Simulation summary

[r2SCAN] BaRh2Ga9 (space group P6/mmm): 5p orbital population per Ba atom (occupied states) = 5.9, DOS-weighted average of E − E_F over occupied Ba 5p states = -14.25 eV, 4d orbital population per Rh atom (occupied states) = 8.3, DOS-weighted average of E − E_F over occupied Rh 4d states = -3.66 eV, 4s orbital population per Ga atom (occupied states) = 1.1, DOS-weighted average of E − E_F over occupied Ga 4s states = -6.55 eV
[r2SCAN] Pr21Fe8C12Bi7 (space group Fm-3m): average volume per atom = 23 Å³ per atom; vs measured: volume = 22.19 Å³/atom (293 K, diffraction)
[r2SCAN] Ca2OSe (space group P4/nmm) (remark: elastically unstable): second-order elastic constant C11 = 35.5 GPa, second-order elastic constant C12 = 146 GPa, second-order elastic constant C13 = 25.0 GPa, second-order elastic constant C33 = 122 GPa, second-order elastic constant C44 = 25.0 GPa, second-order elastic constant C66 = 58.3 GPa
[r2SCAN] Zr2ZnC (space group R-3m): plasma energy = 3.71 eV, Fermi velocity v_F (rms) = 5.27 ×10⁵ m/s, ρλ = 19.1 ×10⁻¹⁶ Ω m², lowest plasma frequency ω_p = 2.87 eV, maximum plasma energy ħω_p = 4.07 eV, ρλ product along the best axis = 16.0 ×10⁻¹⁶ Ω m²